First-principles data

crystal  symmetry  case  expt.  functional  remark  result
MgW$_2$O$_6$  Pmn2$_1$, No. 31  point defect Li$_{\mathrm{Mg}}$, 1 in 4  -  HSE06  -  substitution energy -0.46 eV
BaMnAs2O8  C2/m  -  -  r2SCAN+rVV10  not the ground state  net moment 0.25 μB/atom
Ni2AgAl3  P4/mmm  (110) surface, 6.1 Å film  -  HSE06  -  density of states within about 0.2 eV of the Fermi level 0.245 states/eV per atom
Hg$_2$Zn$_5$Se$_2$Te$_5$  P1, No. 1  -  -  SCAN+rVV10  -  theoretical widest gap near the Fermi level 0.413 eV; theoretical gap between filled and empty levels 0.413 eV
ZrMo$_3$C$_2$N$_2$  C2/m, No. 12  -  -  r²SCAN  -  shortest distance between two atoms 2.127 Å
MgZnBi  C2/m, No. 12  nanosheet, 2 layers  -  rVV10  -  density of states within about 0.2 eV of the Fermi level 0.273 states/eV per atom
Sc$_3$Pt$_2$Cu$_3$  P$\bar{6}$2m, No. 189  -  -  PET-OMat-S (machine-learned potential)  -  volume 17.4 Å³/atom
SnGe$_5$Se$_3$Te$_2$S  Cm, No. 8  -  -  optB86b-vdW  -  theoretical band gap 0.29 eV
CdZnSSe  P3m1, No. 156  neutral point defect Zn$_{\mathrm{Cd}}$ (next to 4 Se), 48-atom cell  Cd0.5Zn0.5S0.5Se0.5 (wurtzite, P63mc): band gap 2.43 eV (film, 300 K, optical transmission)  PBEsol  -  theoretical widest gap near the Fermi level 0.664 eV; theoretical gap between filled and empty levels 0.664 eV
Ca$_3$Al$_3$Si$_2$NbO$_{14}$  P321, No. 150  point defect Pb$_{\mathrm{Al}}$, 1 in 6  -  RS-DDH  -  theoretical widest gap near the Fermi level 2.349 eV; theoretical gap between filled and empty levels 2.318 eV; net spin moment of the cell 1 μB; largest spin moment on one atom 0.204 μB
Pb$_6$S$_3$Se$_2$Te  P$\bar{3}$m1, No. 164  neutral point defect Se$_{\mathrm{S}}$ (site 2 of 2), 36-atom cell, from the pure elements  -  PBEsol  -  defect formation energy 0.05 eV
PuOF (plutonium oxyfluoride)  P4/nmm, No. 129  (100) facet, 9.8 Å film  -  PBEsol  -  net moment 1.67 μB/atom
Cu4ZnHgGe2Se6Te2  Amm2  -  -  r²SCAN  -  volume 23.9 Å³/atom
BaMg$_3$  P6$_3$/mmc, No. 194  (10$\bar{1}$1) facet, 8.2 Å film  -  PET-MAD-S 1.6 (machine-learned potential)  doubtful: the cell, or its vacuum, may be too small for this result  surface energy 0.47 J/m2
Mg$_2$Hf$_3$ZrIn$_2$  Fmmm, No. 69  -  -  PBEsol  -  volume 20.8 Å³/atom
SrPd$_4$Si$_2$  P4$_2$/mnm, No. 136  -  -  PBEsol  -  density of states within about 0.4 eV of the Fermi level 0.457 states/eV per atom
CdMn$_2$Br$_6$  -  point defect S$_{\mathrm{Br}}$ in a sheet, 1 in 24  -  LDA  -  electron affinity 6.10 eV
Y$_2$Pd$_3$RhGe$_4$  P$\bar{4}$m2, No. 115  neutral point defect V$_{\mathrm{Pd}}$ (5-fold site), 40-atom cell  -  r²SCAN  -  density of states within about 0.4 eV of the Fermi level 0.478 states/eV per atom
V$_2$S  P4/nmm, No. 129  -  -  mBEEF  -  density of states within about 0.4 eV of the Fermi level 0.658 states/eV per atom
Sc$_3$Ru$_2$Al  P4/mmm, No. 123  (110) facet, 9.1 Å film  -  PBEsol  -  surface energy 1.90 J/m2
In$_2$GaSb$_3$  C2/m, No. 12  -  -  HSE06  -  volume 26.5 Å³/atom
Ca$_3$Ag$_3$As$_2$Sb  P$\bar{6}$2m, No. 189  (10$\bar{1}$0) facet, 18.7 Å film  -  r2SCAN+rVV10  -  surface energy 1.14 J/m2
MgIrCoAl  F$\bar{4}$3m, No. 216  (110) facet, 4.2 Å film  -  r2SCAN+SOC  -  net moment 0.51 μB/atom
Ba2Bi  I4/mmm  neutral Ba vacancy (8-fold site), 30-atom cell  -  PBEsol  -  density of states within about 0.4 eV of the Fermi level 0.586 states/eV per atom
YNbAsO  P4/nmm  -  -  HSE06  -  density of states within about 0.4 eV of the Fermi level 0.372 states/eV per atom
YHf$_4$Co$_5$  P4/mmm, No. 123  (110) facet, 8.9 Å film  -  r²SCAN  -  surface energy 2.04 J/m2
SrAuAs  P6$_3$/mmc, No. 194  point defect Se$_{\mathrm{As}}$, 1 in 8  -  r2SCAN+rVV10  -  substitution energy 0.08 eV
In$_6$GaN$_7$  R$\bar{3}$, No. 148  neutral point defect V$_{\mathrm{In}}$, 28-atom cell, from the pure elements  -  r2SCAN+D4+SOC  doubtful: it includes the strain energy of another functional's geometry  defect formation energy 4.40 eV
SrCa$_2$Te$_3$  Immm, No. 71  (001) facet, 6.8 Å film  -  LDA  -  surface energy 0.85 J/m2
rhombohedral antimony  -  point defect Sc$_{\mathrm{Sb}}$, 6.25% Sc  -  r²SCAN  -  density of states within about 0.4 eV of the Fermi level 0.172 states/eV per atom
LiCdInSe$_3$  Cm, No. 8  (010) facet, 6.3 Å film  -  r2SCAN+SOC  doubtful: it includes the strain energy of another functional's geometry  surface energy 0.43 J/m2
PtNi$_2$Si$_3$  R3m, No. 160  point defect Bi$_{\mathrm{Si}}$ (site 1 of 3), 1 in 12  -  r²SCAN  -  lattice constant a 3.717 Å; lattice constant c 21.35 Å; mean distance from the doped site to its 10 nearest neighbours 2.814 Å; change in volume per atom 4.549 %